Simulation summary

## rhombohedral MgAl [R-3m], (10-10) surface plane, 8.8 Å slab
DFT-PBE results
average nearest-neighbor distance: 2.875 Å
height difference between the highest and lowest nuclei in the film: 7.867 Å
minimum interatomic distance: 2.824 Å

## rhombohedral GeSi7 [R3m], neutral Li_{i} center, 32-site supercell, μ_Si at the Si-rich limit
DFT-PBEsol results
ΔEf: 0.16 eV

## monoclinic In4Ga2Se5S [Cm], two-dimensional crystal, 1L
HSE06@PBE results
calculated energy band gap: 2.45 eV

## monoclinic HgZnS2O8 [Pm]
PW91 results
remark: doubtful
harmonic mean of the directional hole effective masses: 1.652 m₀

## Pb4SnSe5 [I4/mmm]
DFT-PBEsol results
cell parameter a: 4.292 Å
lattice constant c: 30.39 Å
crystallographic density Dx: 7.963 g/cm³
average nearest-neighbor distance: 3.017 Å
minimum interatomic distance: 2.983 Å

## monoclinic HfZr2Se5Te [Cm], two-dimensional crystal, 2 ML
PBE+D3(BJ) results
cleavage energy: 0.47 J m-2

## orthorhombic IrSbTe [Pca21], (100) surface plane, 12.8 Å slab
DFT (LDA) results
conduction band minimum below the vacuum level: 4.88 eV

## monoclinic HfTiN2 [P2/m], neutral v_{Ti} center (site 2 of 2), 24-atom supercell, referenced to the pure elements
r2SCAN+rVV10 results
remark: doubtful: it includes the strain energy of another functional's geometry
ΔEf: 2.38 eV

## L10 NiPt [P4/mmm], (110) surface, 15.4 Å film
DFT-PBE results
vacuum work function: 5.27 eV

## orthorhombic In2AlAs3 [Imm2], (100) surface plane, 8.4 Å slab
DFT-HSE06 results
calculated Eg (direct): 1.912 eV

## alpha′-FeCo, Ni_{Fe} center, site fraction 1/16
DFT-PBEsol results
cell parameter a: 2.795 Å
average of the 8 shortest interatomic distances from the doping site: 2.461 Å
per-atom volume change ΔV/V0: -0.377 %

## orthorhombic GaIn4Sb5 [Imm2]
DFT-PBEsol results
mean atomic volume: 33.4 Å³ per atom

## monoclinic Mg3Cd2Be2ZnS8 [P2]
DFT-PBEsol results
average electron effective mass: 0.23 m₀

## Sb4SeTe5 [C2/m]
PET-OMat-S (machine-learned potential) results
remark: doubtful: it relaxed to a cell whose proportions differ from the given one's by over 8%
bulk modulus B0: 17 GPa

## In2GaPAs2 [Cm], (010) surface, 6.2 Å film
WC results
conduction band minimum below the vacuum level: 4.59 eV

## L12 PrPt3 [Pm-3m], (111) surface, 4.7 Å film
DFT-PBEsol results
average DOS within approximately ±0.2 eV of the Fermi level: 2.940 states/eV per atom
spin polarisation in the vicinity of the Fermi level: 72.82 %
largest atomic spin magnetic moment: 1.752 μ_B

## zinc-blende SiGe, (110) surface plane, 11.7 Å film with H-terminated surfaces
PBE0@PBE results
ionisation energy: 5.12 eV

## orthorhombic zirconium titanate (ZrTiO4) [Pmma], (100) surface plane, 5.8 Å slab
DFT-HSE06 results
calculated energy band gap: 3.80 eV
experiment: bulk ZrTiO4 (alloy, Pbcn): band gap = 3.65 eV (diffuse reflectance at room temperature)

## orthorhombic HgZn2Se3 [Imm2]
PET-OMAD-S (machine-learned potential) results
E_form: -0.51 eV per atom

## Zr2TiSnS5Se3, two-dimensional crystal
DFT-HSE06 results
calculated energy band gap: 0.64 eV

## orthorhombic In2GaSb3 [Imm2]
DFT-PBEsol results
remark: without LO-TO splitting
top zone-centre optical mode: 208 1/cm

## monoclinic GaAl3As2P2 [Pm]
DFT-PBEsol results
Debye temperature ΘD from the average sound velocity: 421.3 K

## orthorhombic TiPtSiGe [Pmn21], (100) surface plane, 7.2 Å slab
DFT-r2SCAN results
vacuum work function: 4.54 eV

## orthorhombic SrCaH4 [Pmn21], (100) surface plane, 7.5 Å slab
PBE0@PBE results
ionisation energy: 5.36 eV

## TiMo [Cmmm], (010) surface, 4.6 Å film
DFT (LDA) results
E_surf: 2.68 J m-2

## hexagonal TiMoCS [P-6m2], (11-20) surface plane, 8.0 Å slab
DFT-PBE results
calculated energy band gap: 0.00 eV

## rhombohedral SnPbSSe [R3m], neutral v_{Sn} center, 28-atom supercell, referenced to the pure elements
DFT-PBEsol results
remark: doubtful
ΔEf: 1.33 eV

## orthorhombic MoPtNi [Imm2], neutral Mo_{Ni} center, 27 atoms/cell
RPBE results
average DOS within approximately ±0.4 eV of the Fermi level: 0.725 states/eV per atom

## monoclinic CoPdSi2 [P21], (100) surface plane, 4.6 Å slab
DFT-PBE results
E_surf: 0.93 J m-2

## NbSi2C3 [I-4m2]
DFT-PBEsol results
cell parameter a: 3.160 Å
lattice constant c: 13.92 Å

## rhombohedral MoSeTe [R3m], P_{Te} center, site fraction 1/16
r2SCAN+D3(BJ) results
cell parameter a: 3.418 Å
lattice constant c: 20.08 Å
average of the 3 shortest interatomic distances from the doping site: 2.411 Å
per-atom volume change ΔV/V0: -1.153 %

## nickel aluminate spinel
DFT-PBEsol results
largest atomic spin magnetic moment: 1.498 μ_B